AgCu2Sn(001) [Cmcm], 4.4 Å slab by MACE-MPA-0 (machine-learned potential) => specific surface energy 0.66 J m⁻²
RuO2, (100) film, about 11 Å thick, with S for the outermost O by RPBE => work function φ 5.41 eV
MgZnGe2O6 [R3] by rigid-ion Morse (force field) => compression modulus 189 GPa
PdTaNbSe6 [Cm], sheet, 1 layer by PBE+D3(BJ) => work function φ 5.17 eV
WSeTe [P-6m2], under -0.5% of biaxial strain in the (0001) plane by r²SCAN+rVV10 => theoretical largest spacing between adjacent energy levels near the Fermi level 0.732 eV, theoretical HOMO-LUMO gap 0.732 eV
RuFe2Pt [P4/mmm], Mn(Ru) center, substituted fraction x = 1/8 by GGA-PBEsol => density of electronic states g(E) within roughly 0.4 eV on either side of the Fermi level 1.050 states/eV per atom, spin polarization around the Fermi energy 1.01 %, net spin magnetization integrated over the cell 3.071 μ_B, largest local spin magnetic moment μ_spin 2.951 μ_B
NiAl5 [C2/m], (100) surface, 20.0 Å film by GGA-PBEsol => work function φ 4.13 eV
AuAlTe2 [P3m1], (11-20) surface, 6.6 Å film by GGA-PBEsol => mean nearest-neighbour (NN) spacing 2.646 angstrom, slab thickness d between the centres of the outermost atoms 5.313 angstrom, smallest interatomic separation 2.588 angstrom
LN, (10-11)-oriented slab, around 9 Å in thickness by r²SCAN => EA 3.46 eV
cadmium diphosphide [I4122] by GGA-PBEsol => V/N 21.7 Å³/atom; vs experiment: CdP2 (Pna21): volume 23.07 Å³/atom (diffraction)
Ti5Nb(010) [Cm], 5.7 Å slab by r²SCAN => density of electronic states g(E) within roughly 0.2 eV on either side of the Fermi level 1.327 states/eV per atom
Mg3ZnSi4N8 [P1] by PET-OMAD-S (machine-learned potential) => V/N 10.6 Å³/atom
BeGePAs [R3m], (11-20) surface, 7.5 Å film by PET-OMat-S (machine-learned potential) => specific surface energy 0.75 J m⁻²
B20 NiSi [P213], (001) surface, 4.5 Å film by GGA-PBEsol => work function φ 4.91 eV; vs experiment: NiSi (Pnma): work function 4.84 eV
PdAuSn8 [C222], (100) surface, 9.9 Å film by GGA-PBE => work function φ 4.23 eV
Cd2Zn2Se3S [Fmm2] by PW91 (remark: doubtful: it includes the strain energy of another functional's geometry) => E_form -0.68 eV/atom